Computed values

| Crystal | Space group | Case | Method | Remark | Result | experiment |
|---|---|---|---|---|---|---|
| Cd4Zn4S5Se3 | P3m1 | - | DFT (PBEsol) | doubtful | average ε∞ 6.969; Tr(κL)/3 at 300 K 3.623 W/(m·K); lattice contribution to the thermal conductivity normal to the c axis at 300 K 4.044 W/(m·K); lattice thermal conductivity parallel to c (300 K) 2.781 W/(m·K); mean κ_lat of the monoisotopic crystal at T = 300 K 3.713 W/(m·K); polarization-averaged long-wavelength refractive index 2.640 | - |
| Sr2SbSnAs | No. 11 | - | DFT (PBEsol) | doubtful | average ε∞ 11.99; Tr(κL)/3 at 300 K 1.403 W/(m·K); mean κ_lat of the monoisotopic crystal at T = 300 K 1.406 W/(m·K); polarization-averaged long-wavelength refractive index 3.463 | - |
| HP-Bi2O3 | P31c | +1.6% biaxial strain in the (0001) plane | r2SCAN+D4 | - | average ε∞ 6.160; polarization-averaged long-wavelength refractive index 2.482; birefringence (ne − no) 0.054 | unstrained Bi2O3 (P21/c): refractive index = 2.45 (at 589 nm) |
| TeS2 | P41212 | - | DFT (PBEsol) | doubtful | average ε∞ 18.14; polarization-averaged long-wavelength refractive index 4.259 | - |
| germanium(IV) nitride | No. 220 | - | DFT (LDA) | - | average ε∞ 5.703; polarization-averaged long-wavelength refractive index 2.388; birefringence (ne − no) 0.000 | Ge3N4 (Fd-3m): refractive index = 2.4 (Brillouin scattering combined with laser ultrasonics) |
| TlRb5C2O6F2 | No. 6 | - | DFT (PBEsol) | - | average ε∞ 2.700; polarization-averaged long-wavelength refractive index 1.643 | - |
| SnMgBr6 | No. 148 | - | DFT (PBEsol) | doubtful | average ε∞ 5.280; polarization-averaged long-wavelength refractive index 2.298 | - |
| IrRbK2H6 | No. 225 | - | DFT (r2SCAN) | - | average ε∞ 3.153; polarization-averaged long-wavelength refractive index 1.776; birefringence (ne − no) 0.000 | - |
| CsRbLu2O4 | P-6m2 | - | N12 | - | average ε∞ 3.820; polarization-averaged long-wavelength refractive index 1.954; birefringence (ne − no) -0.068 | - |
| SiCN2 | No. 31 | (001) biaxial strain, ε = +2% | PBEsol+D3(BJ) | - | average ε∞ 5.600; polarization-averaged long-wavelength refractive index 2.366 | - |
| Sc4Sr3O9 | No. 166 | - | DFT (PBEsol) | - | average ε∞ 4.431; polarization-averaged long-wavelength refractive index 2.105; birefringence (ne − no) 0.086 | - |
| beta-TaNO | No. 14 | (001)-plane biaxial strain: +2%, cell clamped out of plane | r2SCAN+D3(BJ)-ATM | - | average ε∞ 7.866; polarization-averaged long-wavelength refractive index 2.805 | - |
| Ag2BeSiS4 | No. 82 | - | EV93 | - | average ε∞ 5.821; polarization-averaged long-wavelength refractive index 2.413; birefringence (ne − no) -0.100 | - |
| ordered Mg0.5Cd0.25Zn0.25Se | No. 115 | (110) biaxial strain, ε = -1% | r2SCAN+D3(BJ) | - | average ε∞ 5.212; polarization-averaged long-wavelength refractive index 2.283 | - |
| ordered CsMgAuSe0.5S1.5 | No. 8 | - | DFT (r2SCAN) | - | average ε∞ 4.418; polarization-averaged long-wavelength refractive index 2.102 | - |
| LaNaSe2 | No. 166 | - | r2SCAN+D3(BJ)-ATM | - | average ε∞ 5.302; polarization-averaged long-wavelength refractive index 2.303; birefringence (ne − no) -0.265 | - |